When TiCr6Ge6 (P6/mmm) is calculated with PET-OMat-S (machine-learned potential), the formation energy is -0.14 eV per atom.
When ordered Sn$_{1.5}$Si$_{2}$Ge$_{2.5}$C (R3m) is calculated with LDA, the density of states within about 0.4 eV of the Fermi level is 0.169 states/eV per atom.
We ran r2SCAN on Ca$_{2}$Ir$_{4}$ZnSn$_{3}$ intermetallic (P$\bar{4}$m2) and found that its volume is 20.6 Å³ per atom.
When Sr2ZrBiO6 (P21/c) (+1.5% uniaxial strain along [010], other dimensions held) is calculated with MACE-MPA-0 (machine-learned potential), the energy relative to the unstrained cell is 2.117 meV/atom and the uniaxial stress, positive in tension is 2.942 GPa.
We ran HSE06 on SrCdGeSe4 (Ama2) and found that its calculated smallest direct gap is 2.447 eV. When it is measured, the band gap is 1.9 eV (orthorhombic).
When C$_{2}$H$_{6}$Zn (P2$_{1}$/c) (pressure: 8 GPa) is calculated with HSE06+D3, the lattice constant a is 3.438 Å, the lattice constant b is 6.260 Å, the lattice constant c is 6.543 Å, the density is 2.549 g/cm³, the mean distance to the nearest neighbour is 1.179 Å and the shortest distance from C to its first shell of neighbours is 1.085 Å. Experiment gives C2H6Zn (P21/c) a = 7.457 Å (single crystal, 150 K, single-crystal X-ray diffraction, on the paper's own axes).
When Ba$_{3}$ScAl$_{2}$O$_{9}$ (barium scandium aluminum oxide) (P$\bar{3}$m1) is calculated with r2SCAN, the volume is 12.8 Å³ per atom.
We ran r2SCAN on ordered Pb$_{2}$HgSe$_{0.5}$Te$_{2.5}$ (Cm) and found that its volume is 38.1 Å³ per atom.